Calculated properties

Q: What does PBEsol give for CrFeB2 (Pmc21)?
A: The net spin moment is 0.47 Bohr magnetons per atom.

Task: estimate the HSE06 result for a (100)-oriented film of Al3P2As (parent-cubic {110} orientation, with a thickness of about 8 Å).
Answer: computed min. direct gap 2.366 eV

Q: What does r2SCAN give for the (010) surface of W3MoSi8 (Cmmm) (3.9 Å film) (remark: doubtful: it includes the strain energy of another functional's geometry)?
A: The surface energy is 2.54 J m⁻².

Task: estimate the HSE06 result for the (11-20) surface of MgZn2Te3 (P3m1) (8.9 Å film).
Answer: computed bandgap energy 2.76 eV

Task: estimate the HSE06 result for an isolated sheet of MgCdCl2Br2 (Cm) (1-layer).
Answer: computed min. direct gap 4.988 eV

Task: estimate the LDA result for the NbVC(11-20) surface (P3m1) (t_film = 7.6 Å).
Answer: computed bandgap energy 0.00 eV

Task: estimate the rVV10 result for neutral H_i in NbWSe4 (P-6m2) (24-atom supercell).
Answer: density of electronic states g(E) within roughly 0.4 eV on either side of the Fermi level 0.306 states/eV per atom

Q: What does PBE+D3 give for an isolated sheet of CdI2-type MgBr2 (1-layer)?
A: The energy of cleavage is 0.26 J m⁻².

Q: What does PBEsol give for a neutral Au-on-Sn antisite in Au2In3Sn (R3m) (24-atom cell)?
A: The average outward displacement of the defect's nearest neighbors is 0.045 Å and the maximum host-atom displacement is 0.138 Å.

Task: estimate the HSE06 result for neutral V_Bi (site 2 of 2) in GeBi4Te7 (P-3m1) (36-atom supercell) (remark: doubtful: the moment doesn't fit the electron count, so bands are partly filled on this k-mesh).
Answer: computed widest band gap in the vicinity of the Fermi level 0.615 eV, computed E_LUMO − E_HOMO 0.000 eV, total magnetic moment per cell 2 μB and largest local magnetic moment (spin contribution) 0.318 μB
Measurements on undoped GeBi4Te7 (P-3m1) find a band gap of 0.21 eV (electrical resistivity).

Task: estimate the PBEsol result for the (100) surface of TiO2(B) (C2/m) (11.6 Å film) (remark: doubtful: the cell's symmetry or starting geometry may have kept it from a lower structure).
Answer: EA 4.33 eV
In the lab, TiO2 (phase not stated) shows an electron affinity of 4.1 eV (from conduction band minimum versus vacuum).

Q: What does LDA give for Bi_Ge in LT-TiPtGe (site fraction 1/8) (remark: doubtful)?
A: The total magnetic moment per cell is 0.002 μB and the largest local magnetic moment (spin contribution) is 0.000 μB.

Task: estimate the PBE result for the In2GaAs2Sb(010) surface (Imm2) (t_film = 13.1 Å).
Answer: ionization potential 4.56 eV

Q: What does r2SCAN give for the Tl2CdGeTe4(100) surface (I-42m) (t_film = 8.3 Å)?
A: The avg. NN distance rNN is 2.845 Å, the separation of the film's two opposite outermost atomic planes is 7.239 Å and the closest atom–atom distance is 2.589 Å.

Task: estimate the r2SCAN result for the Zr2NbMoC4(010) surface (C2/m) (t_film = 4.8 Å).
Answer: work function φ 3.64 eV

Task: estimate the PET-OMat-S (machine-learned potential) result for Ca2TeSe (P4/mmm).
Answer: mean atomic volume 29.8 Å³ per atom

Q: What does rev-vdW-DF2 give for ScGe2SbTe5 (P3m1)?
A: The ΔHf is -0.41 eV/atom.

Task: estimate the LAK result for β-SiC.
Answer: mean atomic volume 10.4 Å³ per atom
In experiments on it, the volume is 10.35 Å³/atom (diffraction).

Q: What does PBE give for a neutral O vacancy (3-fold site) in HfZr2SiO8 (I-4) (24-atom cell, from the pure elements)?
A: The defect formation energy is 6.07 eV.

Q: What does vdW-DF-cx give for Bi_Si in gamma-Ni2SiO4 (site fraction 1/4) (remark: doubtful: the moment doesn't fit the electron count, so bands are partly filled on this k-mesh)?
A: The total magnetic moment per cell is 15.48 μB and the largest local magnetic moment (spin contribution) is 1.516 μB.

Task: estimate the PBEsol result for InGa5N6 (R3).
Answer: unit-cell parameter a 5.615 Å, cell parameter along the c axis 15.80 Å, ρ 6.322 g cm⁻³, avg. NN distance rNN 1.961 Å and average distance from Ga to its 4 nearest neighbors 1.957 Å

Q: What does revPBE+D3(BJ) give for a neutral Li vacancy (4-fold site) in Li2AuAlAs2 (R3m) (24-atom cell)?
A: The density of electronic states g(E) within roughly 0.4 eV on either side of the Fermi level is 0.125 states/eV per atom.

Task: estimate the PBE result for NiAl3 (C2/m).
Answer: density of electronic states g(E) within roughly 0.2 eV on either side of the Fermi level 0.466 states/eV per atom and average Fermi velocity 6.576 10⁵ m/s

Task: estimate the r2SCAN+D3(BJ) result for an isolated sheet of portlandite (CaH2O2) (2L).
Answer: distance between the outermost atomic planes 9.003 Å and avg. interlayer spacing 4.782 Å

Q: What does PBEsol give for the MoPt2-type VPt2(010) surface (t_film = 5.7 Å)?
A: The surface energy is 3.08 J m⁻².

Q: What does PBE give for Cu_Mn (site 2 of 2) in ZnMnS2 (P3m1) (12.5% Cu doping)?
A: The unit-cell parameter a is 3.873 Å, the cell parameter along the c axis is 12.76 Å, the mean distance between the dopant and its 4 nearest neighbours is 2.326 Å and the ΔV_atom/V_atom is -2.389 %.

Q: What does PBE give for Zn2SnGeO6 (R3)?
A: The unit-cell parameter a is 5.223 Å and the cell parameter along the c axis is 13.77 Å.

Task: estimate the PBE result for F_O (site 3 of 4) in ZrHf3O8 (P2/m) (site fraction 1/16).
Answer: computed widest band gap in the vicinity of the Fermi level 3.322 eV and computed E_LUMO − E_HOMO 0.238 eV

Q: What does PBEsol give for neutral Li_i in Ga5BAs6 (P3m1) (48-site supercell, all Δμ = 0 relative to the elemental phases)?
A: The defect formation energy is -0.40 eV.

Task: estimate the SevenNet-0 (machine-learned potential) result for the C40 CrSi2(0001) surface (t_film = 10.5 Å).
Answer: surface energy 1.52 J m⁻²

Task: estimate the r2SCAN result for a neutral Be-on-Au antisite in AuBe (P213) (32-atom cell, Be-rich) (remark: doubtful).
Answer: defect formation energy 0.36 eV

Task: estimate the PBEsol result for CoAl2 (I4/mmm).
Answer: lowest zone-centre optic mode frequency (negative when imaginary) 232.9 cm^-1